Calculated properties

Within PBEsol + transition-state theory with r2SCAN vibrations, an adatom of aluminum on the C2/m CuAl(201̄) surface with a top layer of both aluminum and copper (lowest-energy (1×1) reconstruction found, cell with β = 125°) (remark: the same calculation in r2SCAN missed its lab check on pure metals' adatoms; this form of the face wouldn't be stable in equilibrium) is found to have a log10 of the single-defect diffusivity transverse to [01̄0] in cm² s⁻¹ at 300 °C of -10.3, a log10 of the mass-transfer surface diffusivity δ_s·D_s in cm^3/s across [01̄0] at 100 °C, stoichiometric composition of -26.5, a log10 of the mass-transfer surface diffusivity δ_s·D_s in cm^3/s across [01̄0] at 300 °C, stoichiometric composition of -20.2 and a log10 of the mass-transfer surface diffusivity δ_s·D_s in cm^3/s across [01̄0] at 400 °C, stoichiometric composition of -18.5. Within transition-state theory on rev-vdW-DF2//r2SCAN+rVV10, tricarbonyl(trimethylenemethane)ruthenium adsorbed on a full inhibitor layer of aniline (bound by aniline → C6H6N* + H*; 1.4 per nm²), less one molecule per cell, on dried amorphous SiO2, with strained, exposed Si and 1.4 free OH per nm² (1.45 nm² cell) (remark: not checked against measurements; one patch of a glass that a learned potential made; the slab has a lower form; with estimated vibrations) is found to have a log10 of the molecular desorption rate constant in s⁻¹ at 150 °C of 12.1. Within r2SCAN, a free-standing (110) slab, 3.01 nm thick, of cobalt disilicide (space group No. 225) (conduction along [001] at 300 K, 16 atomic planes thick) (remark: not checked against measurements) is found to have a ballistic conductance per unit width at E − E_F = -0.2 eV of 21.5 G₀/nm, a ballistic conductance per unit width at E − E_F = -0.1 eV of 21.4 G₀/nm, a ballistic conductance per unit width at E − E_F = +0.1 eV of 21.6 G₀/nm and a ballistic conductance per unit width at E − E_F = +0.2 eV of 21.3 G₀/nm. monoclinic (P21/c) ZrO2 with Sc on 12.5% of the cation sites and F on 6.25% of the anion sites (stress-free, one quasi-random Zr28Sc4O60F4 cell) was studied in HSE06 (remark: not checked against measurements), where its calculated E_g (counting any defect levels) equals 5.5 eV. the aqueous cleavage of the Si-Si bond of Si(OSiH3)(SiH3)2-SiH3 (a cluster model of silicon under its native oxide) by water (associative reaction in pure water with 3 more waters included explicitly) was studied in PBE0-D3(BJ)/SMD//B3LYP-D4 (remark: this method missed its lab check; the change with temperature is unreliable; a lower path may exist), where its log10 of the Eyring rate constant per bond (s⁻¹) in pure water at 80 °C equals -4.4 and its log10 of the Eyring rate constant per bond (s⁻¹) in pure water at 160 °C equals -2.8. The reaction O-H* + SnI4 → O-SnI3* + HI (first ligand exchange) on hydroxylated β-Ga2O3(010), with 5.8 terminal OH and 5.8 bridging OH per nm² (1.37 nm² cell) was studied in r2SCAN+rVV10, where its Sn-O internuclear distance across the new bond in the optimized product structure equals 1.97 Å. Interstitial Ta in HfO2 (space group Pca21) was studied in DD-RSH-CAM (remark: a lower state may be missing; an unsure finite-size correction; this method missed its lab check on levels), where its emission FWHM at 300 K for electron capture in charge state +5 equals 0.77 eV. SnNiSc (space group No. 62) (r²SCAN geometry, b < a < c setting) was studied in r2SCAN + spin-orbit coupling + Boltzmann transport with a constant mean free path (remark: not checked against measurements), where its transverse orbital magnetoresistance Δρ/ρ at Bλ = 100 T nm (averaged over three axes) equals 2.6 %, its transverse orbital magnetoresistance Δρ/ρ at Bλ = 1000 T nm (averaged over three axes) equals 47 %, its longitudinal orbital MR (three-axis average, field × mean free path = 100 T nm) equals 0.97 % and its longitudinal orbital MR (three-axis average, field × mean free path = 1000 T nm) equals 15 %. Within LAK on r2SCAN geometries, an O atom (bonded to 1 Ga and 2 Zn; 2.71 Å from the defect) at interstitial H (charge -1; as H on metal; nearest metals Ga at 1.6 Å, Ga at 2.3 Å, Zn at 2.6 Å, Zn at 3.1 Å and Zn at 3.3 Å) in amorphous InGaZnO_x (In/Ga/Zn molar ratio 1/3/6) (remark: such values missed their lab check; a learned potential made the glass; usually not the lowest form at this charge) is found to have a nuclear quadrupole coupling constant C_Q of ¹⁷O of 4.37 MHz. The initial uptake of tricarbonyl(1,3-cyclohexadiene)ruthenium with no inhibitor on clean Ru(0001) versus OH/NH-terminated β-Si₃N₄(0001) (6.0 and 6.0 nm⁻², respectively) (gas-phase precursor at a pressure of 10 Pa) was studied in transition-state theory on rev-vdW-DF2//r2SCAN+rVV10 (no better than guessing on published processes) (remark: this method missed its lab check on sticking probabilities; first steps on ideal surfaces, not a film's selectivity; the limits are for a further step that takes 1 s or no time; the slab has a lower form; this approach missed its lab check on selectivity; uptake on Ru(0001) may be too high), where its lower bound on log₁₀(r_Ru(0001)/r_Si₃N₄) for hydroxylated Si₃N₄ at 150 °C equals 13.9, its lower bound on log₁₀(r_Ru(0001)/r_Si₃N₄) for hydroxylated Si₃N₄ at 250 °C equals 12.2, its lower bound on log₁₀(r_Ru(0001)/r_Si₃N₄) for hydroxylated Si₃N₄ at 350 °C equals 11.0, its upper-bound log₁₀ uptake-rate ratio, Ru(0001)/hydroxylated Si₃N₄, at 150 °C equals 17.8, its upper-bound log₁₀ uptake-rate ratio, Ru(0001)/hydroxylated Si₃N₄, at 250 °C equals 15.3 and its upper-bound log₁₀ uptake-rate ratio, Ru(0001)/hydroxylated Si₃N₄, at 350 °C equals 13.6. the reaction ZnF(NH₂)(g) + e⁻ → ZnF⁺(g) + NH₂(g) + 2e⁻ was studied in B2GP-PLYP-D3(BJ)//ωB97X-D3(BJ) (remark: not checked against measurements), where its 0 K thermochemical limit for the reaction equals 12.91 eV. a freestanding anatase (I41/amd) TiO₂ (001) slab with 6 cation layers (2×2 in-plane cell, uptake of 6 HF per face per 57 Å²) was studied in r2SCAN+rVV10 (remark: not checked against measurements), where its avg. bond length of surface O (CN = 3) equals 1.96 Å, its average net atomic charge (Bader) of surface oxygen with 3 cation neighbors equals -1.17 e, its average M–OH bond length for surface OH coordinated to 1 cation equals 1.88 Å, its average Bader charge per surface OH with 1 cation neighbor equals -0.57 e, its mean Bader charge on H₂O at the surface with no bonds to cations equals 0.07 e and its mean Bader charge on OH₃ at the surface with no bonds to cations equals 0.76 e. Within PBE0-D3(BJ)//ωB97X-D3(BJ), the gas-phase oxidative addition Rh(acac)(CO) + CH3OH → RhH(CH3O)(acac)(CO) (acac: acetylacetonate) (remark: the same calculation in ωB97M-V missed its lab check on activation energies) is found to have an activation enthalpy at 298 K relative to the separated reactants on the singlet surface of 7.9 kJ/mol. YAg2In (space group Fm-3m) (r2SCAN structure) was studied in LAK, where its specific Sharvin conductance, (001) plane equals 0.402 ×10¹⁵ S/m², its specific Sharvin conductance, (110) plane equals 0.406 ×10¹⁵ S/m² and its specific Sharvin conductance, (111) plane equals 0.433 ×10¹⁵ S/m². Within HSE06 ΔSCF on r2SCAN geometries, La-site Ge in A-type lanthanum(III) oxide (charge +1, atom: O with 1 Ge at 1.78 Å and 3 La at 2.59 to 2.80 Å, 1.8 Å from the defect) (remark: such values missed their lab check) is found to have an O 1s core-level shift relative to the same site in the perfect crystal of 1.34 eV and an O 1s BE shift referenced to the mean over O sites in the pristine host of 1.47 eV. An ordered monolayer of the alkyne C8H6 (R-C≡CH → RCC* + ½ H2, R = phenyl) on clean tungsten (110) surface (packing density 3.54 molecules/nm², 1 per supercell) was studied in r2SCAN+rVV10 on rev-vdW-DF2 geometries (remark: not checked against measurements), where its reaction energy per molecule relative to the uncoated surface and gas-phase molecules (negative = favorable) equals -4.46 eV and its work function of the bare surface equals 5.01 eV. the reaction Mo(s) + MoO2I2(g) → MoI2(s) + MoO2(s) was studied in RPBE//rev-vdW-DF2 (remark: this method missed its lab check, putting depositions too far uphill), where its ΔE_elec of reaction equals -0.73 eV, its reaction free energy at 200 °C with each gas at 1 bar equals 0.47 eV, its reaction free energy at 300 °C with each gas at 1 bar equals 0.71 eV and its reaction free energy at 400 °C with each gas at 1 bar equals 0.95 eV. Within r2SCAN+rVV10//rev-vdW-DF2, the reaction CH3NHCH* → CH3NHC* + H* on Rh(111) (remark: the same calculation in rev-vdW-DF2 missed its lab check; the slab's lower magnetic state isn't used) is found to have an E_TS − E_IS, with the adsorbed reactant as initial state of 0.46 eV. A Si atom (bonded to 4 Si at 2.30 to 2.53 Å; 1.3 Å into the Si from the interface) in a stack of Si₂N₂O layer on the (001) surface of silicon was studied in PBEsol ΔSCF on HSE06 geometries (remark: atoms' shifts narrowly missed their lab check; one small model of the interface; the frozen core made Si's shifts 12% too large in test molecules), where its Si 2p core-level shift with respect to the mean binding energy in the silicon interior equals -0.17 eV, its initial-state Si 2p CLS (vs. Si interior average) equals -0.17 eV and its Si 2p binding-energy shift due to final-state effects (reference: average line inside the silicon) equals 0.00 eV. Within harmonic transition-state theory on optB88-vdW//rev-vdW-DF2, the surface reaction SiH₃I* → SiH₃* + I* on the Si-terminated MnP-type RhSi(011) surface (axes b < a < c) (remark: the same calculation in rev-vdW-DF2 missed its lab check on barriers; no saddle was found on the path) is found to have a log₁₀(k_−1/s⁻¹), reverse step, per site with θ = 1 for each reacting adsorbate, T = 300 °C of 3.0 and a log10 of the reactive sticking probability at 300 °C of 0.0. vacancy-compensated Sc-doped Pca2₁ ZrO₂, Sc on 6.25% of cation sites and vacancies on 1.56% of O sites ((111) layer under equibiaxial strain of 0%, one Zr₃₀Sc₂O₆₃ special quasi-random cell, domain-wall-free polarization reversal through the tetragonal phase) was studied in r2SCAN (remark: not checked against measurements), where its ΔE_sw (switching barrier) equals 30.5 meV per formula unit, its energy of the switched state referenced to the as-built state, dopants staying on the same sites equals 4.5 meV per formula unit and its switched charge density along c divided by two (P_s) equals 47.8 μC cm⁻². CrB-type YGe (lattice parameters ordered b > a > c) was studied in PBEsol, where its cell length a equals 4.245 Å, its length of lattice vector b equals 10.614 Å and its c-axis lattice parameter equals 3.911 Å. Experiment gives YGe (Cmcm) a = 4.262, b = 10.694, c = 3.941 Å (powder, diffraction, on the paper's own axes). Within LAK on r2SCAN geometries, As-substituted 4H-SiC (P63mc, dopant concentration 7.6×10²⁰ cm⁻³, 1.56% of Si positions) (periodic supercell, dopant charge state q = 0, k site next to 4 C, undoped r2SCAN cell parameters, site point group 3m, SOC not included) (remark: the same calculation in HSE06 missed its lab check; another form is close in energy, and other methods may prefer it) is found to have a calculated doping-induced band gap change between the host-like band edges of -0.044 eV. Within r2SCAN, the 3C polytype of SiC (F-43m) in which aluminum substitutes for 0.926% of the carbon atoms (4.5×10²⁰ dopants per cm³) (periodic neutral impurities, r2SCAN lattice of the undoped host, spin-orbit coupling neglected) (remark: not checked against measurements) is found to have a calculated doping-induced band gap change between the host-like band edges of 0.078 eV.